First-principles data

According to r2SCAN, oP10-chromium tetraboride has a calculated band gap of 0.00 eV.
At the HSE06 level, AuLi₃Se₂ (Ibam, orthorhombic) shows a volume of 19.5 Å³/atom.
According to r2SCAN, Nb₄AgLaO₁₂ (Pmc2₁, orthorhombic) has a density of 5.51 g/cm³, an energy above competing phases of 33 meV/atom and a cohesive energy of 6.52 eV/atom.
According to r2SCAN, GeSiO₄ (Cmcm, orthorhombic) has a density of 4.53 g/cm³ and a cohesive energy of 5.57 eV/atom.
According to r2SCAN, of the electrons alone, at long wavelengths, yttrium orthoniobate (I4₁/amd, tetragonal) has a refractive index of 1.942 and a birefringence of 0.146.
According to r2SCAN+rVV10, Ba2GeP2 (P21/c) has a net magnetic moment of 0.00 μB/atom.
According to at 1064 nm, LDA carried to HSE06's gap by Miller's rule, Rb₂KTeO₃F (Cm, monoclinic) (wavelength: 1064) has a largest phase-matched effective d at 1064 nm of 1.42 pm/V, a phase-matched d²/n³ at 1064 nm of 0.472 pm²/V², a powder's d at 1064 nm of 1.44 pm/V and a largest d for like polarisations at 1064 nm of 2.01 pm/V.
At the r2SCAN+rVV10 level, BaSeS (P-1) shows a density of 4.42 g/cm³, an energy above competing phases of 18 meV/atom and a cohesive energy of 4.33 eV/atom.
At the r2SCAN+rVV10 level, ZrRb₂S₃ (Cmcm, orthorhombic) shows a net magnetic moment of 0.00 μB/atom.
According to HSE06, romarchite (stannous oxide) has a calculated least direct gap of 2.68 eV, a calculated band gap with spin-orbit coupling of 0.74 eV, a density of 6.17 g/cm³ and an energy above competing phases of 53 meV/atom. Experimentally, SnO (P4/nmm) has a smallest direct gap of 2.5 eV, a band gap of 0.7 eV and a density of 6.446 g/cm³ (tetragonal).
According to r2SCAN+rVV10, Zn₂Lu₅N₅ (I4/mmm, tetragonal) has a width of the hyperbolic range of photon energy of 0.00 eV, a chroma C* of 5, a lightness L* of 58, a redness a* of 0.00, a yellowness b* of -5 and a least plasma energy over polarisations of 1.54 eV.
According to r2SCAN, averaged at 300 K, SnBeN₂ (Pna2₁, orthorhombic) has a mean hole mass of 0.96 mₑ.
At the HSE06 level, OsSrH₈ (Ccce, orthorhombic) shows a calculated least direct gap of 4.85 eV.
At the r2SCAN level, WCu₆SiSe₈ (F-43m, cubic) shows a formation energy of -0.38 eV/atom.
At the PBE level, C15 Fe₂Y (Fd-3m, cubic) shows a volume of 16.0 Å³/atom.
According to HSE06, α-Cu₂BaSe₂ has a volume of 22.0 Å³/atom. In experiments on it, the volume is 21.75 Å³/atom (diffraction).